Compound & Symmetry & System & Functional & Atomic volume [A^3/atom] & expt. \\
\hline
SnGe₃Te₄ & Cmmm, orthorhombic & - & PBE & 28 & - \\
NiAs-type chromium monoarsenide & - & - & PET-OMat-S (machine-learned potential) & 16 & CrAs (Pnma): volume = 15.57 Å³/atom (diffraction) \\
SiO2 & Ama2 & - & Vashishta (force field) & 15 & SiO2 (P3221): volume = 12.54 Å³/atom (diffraction) \\
La₂LuAlO₆ & C2/m, monoclinic & - & PBEsol & 13 & - \\
BaSrTi2O6 & Fm-3m & - & r2SCAN & 12 & - \\
MnFe₂ & P3̄m1, trigonal & under biaxial strain of -4.5% in the (0001) plane & LDA & 9 & - \\
Cr3Si-type Mo₃Al & - & - & PET-OMat-S (machine-learned potential) & 15 & - \\
iron diboride & Pnma, orthorhombic & - & PBEsol & 7 & FeB2 (P6/mmm): volume = 8.12 Å³/atom (diffraction) \\
InGaAl₂O₆ & Cm, monoclinic & under biaxial strain of +0.5% in the (001) plane & LDA & 10 & - \\
InAgSi₂O₆ & I4̄2m, tetragonal & - & PBE & 10 & - \\
NbNi9Al2 & P4/mmm & - & PBE & 12 & - \\
SnGeSSe₃ & P3m1, trigonal & under biaxial strain of -0.8% in the (0001) plane & PBE+D3(BJ) & 23 & - \\
Ta4ZrN5 & P-6m2 & - & PBEsol & 11 & - \\
magnesium silicon nitride & P6̄m2, hexagonal & - & PBE & 10 & - \\
Zn3SSeTe & Cm & -2.4% uniaxial strain along [010] & PBE & 24 & - \\
Sc₂BiAlO₆ & R3, rhombohedral & - & MACE-MPA-0 (machine-learned potential) & 12 & - \\
LiCo₂Tl & P6₃/mmc, hexagonal & - & SevenNet-l3i5 (machine-learned potential) & 15 & - \\
alpha-anhydrous cadmium sulfate & - & under biaxial strain of +3% in the (100) plane & PBE & 14 & unstrained CdSO4 (Pmn21): volume = 12.12 Å³/atom (diffraction) \\
cuprite red copper oxide & - & - & LDA & 12 & volume = 12.96 Å³/atom (diffraction) \\
trigonal tellurium & - & - & PBE+D3(BJ) & 32 & volume = 33.99 Å³/atom (diffraction) \\
niobium oxydiiodide & C2, monoclinic & uniaxial strain ∥ [001]: -3% & PBE+D3(BJ) & 26 & - \\
Li₂TaNbO₆ & P4/m, tetragonal & - & PET-OMat-S (machine-learned potential) & 12 & - \\
RhCu2Al6 & C2/m & +2% uniaxial strain along [100] & PBE & 17 & - \\
W2SSe3 & P-3m1 & at 1 GPa & PET-OMat-S+D3(BJ) (machine-learned potential) & 19 & - \\